compound & symmetry & case & method & result & measured \\
\hline
NaLa5S8 & I-4 & - & HSE06 hybrid DFT & computed least direct gap 2.85 eV & - \\
KBa$_{2}$GdTe$_{4}$ & No. 119 & - & r²SCAN+rVV10 & formation energy -1.8 eV/atom & - \\
Ta$_{2}$Ni$_{3}$Ir$_{2}$Pt & No. 38 & - & r2SCAN meta-GGA & formation energy -0.5 eV/atom & - \\
TcAl$_{2}$ & No. 139 & compare: structure & DFT (PBEsol) & band gap in PBEsol 0.00 eV & - \\
PdS$_{2}$Br$_{6}$ & No. 2 & - & r²SCAN+rVV10 & volume 28 Å³/atom & - \\
Mg$_{2}$SiS$_{4}$ & No. 62 & - & r2SCAN meta-GGA & volume 24 Å³/atom & - \\
CaFeO$_{3}$ & No. 146 & - & r²SCAN+U & largest atomic moment 3.90 μB; magnetisation 0.79 T; lead of parallel spins over the best other order 4 meV per magnetic atom & CaFeO3 (Pnma): ordered moment 3.5 μB (for Fe, the larger of two Fe moments, in a spiral model, at 15 K, by neutron diffraction, on a powder) \\
LiBa$_{2}$InO$_{4}$ & No. 70 & - & DFT (PBE) & density 5.37 g/cm³; cohesive energy 4.41 eV/atom & - \\